We ran GGA-PBE on the (111) surface of cuprite Cu2O (7.3 Å film) and found that its ionization potential is 4.9 eV. In experiments on the (111) surface of Cu2O (Pn-3m), the ionisation energy is 5.78 eV ((111) face, 90 K, 6 eV laser photoemission).
We ran PET-OMAD-S+D3(BJ) (machine-learned potential) on the (100) surface of NaZnAs in P4/nmm (10.3 Å film) and found that its surface energy is 0.9 J/m².